* Li2WO3 [C2/c], cell parameters taken from Li2CrO3: DFT (PBEsol) computed energy gap 0.0 eV
* Sr2MoCrO6 [P4/mmm], +1% biaxial strain parallel to (001): DFT (PBE) (remark: not the ground state) net magnetic moment μ 0.2 μ_B/atom
* CoAgSn2 [Pmn2_1]: DFT (PBE) ρ_calc 8.362 g cm⁻³, average nearest-neighbor distance 2.652 angstrom, cell parameter a 3.334 angstrom, b-axis lattice constant 6.884 angstrom, c-axis length 6.996 angstrom, mean first-shell distance at the Sn site 2.587 angstrom
* silicon carbide [P-6m2], +3.6% biaxial strain parallel to (0001): DFT (LDA) (remark: without LO-TO splitting) highest optical phonon frequency at Γ 893 cm⁻¹; vs lab value: unstrained SiC (3-layer polytype, F-43m): highest zone-centre phonon = 795 cm⁻¹ (Raman)
* AlPb2TaO6 [Pmm2], cell parameters taken from ScPb2TaO6: DFT (PBE) (remark: doubtful) directional harmonic mean hole mass ⟨1/m_h*⟩⁻¹ 0.756 m_e
* LaAlO3 [P3m1]: DFT (PBEsol) atomic volume 13 Å3/atom; vs lab value: LaAlO3 (Pm-3m): volume = 11.08 Å³/atom (diffraction)
* InCuTa2O6 [R32], cell parameters taken from LiCuTa2O6: DFT (PBE) DOS at E_F 0.048 states/eV per atom
* RuFe3C4 [R3], -2.25% biaxial strain in the (11-20) plane, other dimensions held: PET-OMAD-S (machine-learned potential) E_strained − E_unstrained 16.21 meV atom⁻¹, average in-plane normal stress (+ tensile, − compressive) -14.32 GPa
* Ti2MoPtSi4 [Pm], +3% biaxial strain in the (001) plane, other dimensions held: DFT (r2SCAN) (remark: doubtful) E_strained − E_unstrained 29.12 meV atom⁻¹
* Zn6S5Se [P-4m2]: PET-OMat-S (machine-learned potential) atomic volume 21 Å3/atom
* ordered In0.5Ga0.5P0.5Sb0.5 [R3m], cell parameters taken from InGaAsSb: PET-OMat-S (machine-learned potential) lowest optical-branch frequency at the BZ center (negative for an imaginary mode) 50.28 cm⁻¹
* ordered Sc0.6In0.2Ga0.2N [I4mm]: PET-OMAD-S (machine-learned potential) ΔE_f -1.2 eV per atom